Simulation summary

| Compound | Space group | Case | Theory | Remark | Result | observed |
|---|---|---|---|---|---|---|
| tetragonal As2BaNi2 | I4/mmm | (101) slab, 3.8 Å thin film | PBE | doubtful: it includes the strain energy of another functional's geometry | surface energy 0.61 J/m2 | - |
| fcc aluminum | - | (110) slab, 5.6 Å thin film | PBEsol | - | surface energy 1.09 J/m2 | Al (fcc, Fm-3m): mean surface energy 1.169 J/m² (polycrystal, ultrasonic measurement) |
| zinc-blende CdTe | F-43m | (110) surface, 4.7 Å film | PBE0@PBE | - | electron affinity 2.89 eV | CdTe (F-43m): electron affinity 4.28 eV |
| GeSb4Se4SnTe4 | Cm | - | rVV10 | - | mean spacing of the layers 13.59 Å | - |
| Hf3Mo2N4Ti3 | C2 | - | rSCAN | doubtful: it includes the strain energy of another functional's geometry | energy of formation -1.18 eV/atom | - |
| IrZr2 | I4/mcm | Ag_Ir, 1 in every 8 substituted | LAK | - | density of states within about 0.4 eV of the Fermi level 1.024 states/eV per atom | - |
| AlBN2 | Cm | neutral V_B (site 1 of 3), supercell size: 36 atoms, reference: pure elements | MACE-MPA-0+D3(BJ) (machine-learned potential) | - | defect formation energy 4.44 eV | - |
| AlSi2SnY2 | C2/m | - | PBEsol | - | energy of formation -0.60 eV/atom | - |
| anhydrite (calcium sulfate) | - | (100) slab, 10.5 Å thin film | PBEsol+D3(BJ) | - | electron affinity 1.72 eV | - |
| ClNTi2 | P-6m2 | (11-20) slab, 9.0 Å thin film | PBE | - | mean distance to the nearest neighbour 2.172 Å; distance between the film's outermost nuclei 8.856 Å; shortest distance between two atoms 1.971 Å | - |
| BInP2 | R3m | (11-20) slab, 3.7 Å thin film | PBE | - | mean distance to the nearest neighbour 2.050 Å; distance between the film's outermost nuclei 2.699 Å; shortest distance between two atoms 1.875 Å | - |
| GeO6Si2 | C222 | - | r2SCAN | doubtful: the cell and its end members may not have kept one structure | energy of mixing from SiO2 and GeO2 in the P6222 structure 3.659 meV/atom | - |
| AgAlCd2Te4 | Amm2 | - | LDA | - | calculated gap between filled and empty levels 0.075 eV | - |
| CdHgZn2S4 | P3m1 | neutral Hg vacancy, 32-atom cell, from the pure elements | PBEsol | doubtful | defect formation energy 2.26 eV | - |
| O6TeW | R-3 | (10-10) slab, 7.3 Å thin film | HSEsol | - | calculated band gap 2.44 eV | - |
| AlGaIn2P4 | P3m1 | (11-20) slab, 4.0 Å thin film | HSE06@PBE | - | calculated band gap 2.75 eV | bulk Al0.25Ga0.25In0.5P (alloy, F-43m): band gap 2.25 eV (disordered alloy, at direct-indirect crossover composition) |
| Al2As3Ga2P | Pm | Fe_Ga (next to 2 As and 2 P), 1 in every 8 substituted | PET-OMat-S (machine-learned potential) | - | substitution energy 1.73 eV | - |
| Al2InO6Sc | R3 | - | revPBE | - | mean electron mass 0.42 m_e | - |
| WTe2 | - | sheet | HSE06 | - | electron affinity 3.47 eV | - |
| TiO2 | - | (100) film, about 9 Å thick, with S for the outermost O | r²SCAN+rVV10 | - | calculated band gap 0.35 eV | - |
| FeCoB2 | P21/m | - | PBEsol | - | density of states within about 0.4 eV of the Fermi level 0.706 states/eV per atom; spin polarisation near the Fermi level -49.76 %; largest spin moment on one atom 0.979 μB | - |
| AlKTe2 | I4/mcm | (101) slab, 8.0 Å thin film | PBEsol | - | surface energy 0.38 J/m2 | - |
| S3Sb4Te3 | C2/m | (010) slab, 8.1 Å thin film | r2SCAN | - | ionization energy 5.01 eV | - |
| potassium | Im-3m | (110) slab, 18.7 Å thin film | PBE | - | surface energy 0.10 J/m2 | K (Im-3m): mean surface energy 0.12 J/m² |
| geversite (platinum diantimonide) | - | - | PBE | - | lattice constant a 6.547 Å | a = 6.43 Å (powder X-ray diffraction with silicon standard) |
| antimony arsenide | R3m | (11-20) slab, 6.1 Å thin film | PBEsol | - | surface energy 0.56 J/m2 | - |
| CoTi | Pm-3m | (110) slab, 6.2 Å thin film | MEAM (force field) | - | surface energy 2.86 J/m2 | - |
| LaYO3 | P2/m | - | SCAN | - | volume 14.9 Å³/atom | - |
| GeW | P2_13 | (001) slab, 5.0 Å thin film | PBEsol | - | density of states within about 0.2 eV of the Fermi level 0.552 states/eV per atom | - |
| NbO8Ta2Ti | Imm2 | - | PBEsol | - | volume 11.4 Å³/atom | - |
| Ba2NbO6Zr | P4/mmm | - | PBEsol | - | density of states within about 0.4 eV of the Fermi level 0.201 states/eV per atom | - |
| Ga5W2 | - | thin (100)-oriented layer, t ≈ 14 Å, outermost Ga atoms replaced with Si | PBEsol | - | mean distance to the nearest neighbour 2.599 Å; height between the outermost atoms 12.72 Å; distance from a replaced site to the nearest atom of the rest of the film 2.447 Å | - |